First-principles data

When a (10-10)-oriented surface of HfZrN2 (No. 166) (film thickness 4.6 Å) is calculated with DFT (r2SCAN) (remark: doubtful: it includes the strain energy of another functional's geometry), the surface energy γ is 2.65 J/m^2.
We ran DFT (PBEsol) on a two-dimensional crystal of SnPt2S2Se4 (No. 5) (thickness of 2 layers) and found that its electron affinity is 4.52 eV.
We ran EAM (force field) on CuAl4 (C2/m) (remark: without LO-TO splitting) and found that its highest optical phonon frequency at Γ is 380 cm⁻¹.
When Cu4SnN4 (No. 215) is calculated with PET-OMat-S (machine-learned potential), the K_0 is 141 GPa.
We ran DFT (r2SCAN) on Be2Cd2HgTe5 (R3m) and found that its computed band gap is 1.07 eV.
When a chlorine dopant on a sulfur site (5-fold site) in a sheet of Sb4S3Te3 (1 of 6 replaced) is calculated with DFT (PBEsol) (remark: doubtful: it includes the strain energy of another functional's geometry), the ΔE_sub is -0.02 eV.
When MoAlB MAB phase is calculated with DFT (PBEsol), the E_form is -0.49 eV per atom. Experimentally, it has a formation enthalpy of -132 kJ/mol (layered orthorhombic MoAlB, ceramic, 298 K, thermal analysis and calorimetry with literature data for MoB and Al).
When BaSrF2Cl2 (Imma) is calculated with DFT (PBEsol), the CBM effective mass is 0.58 mₑ.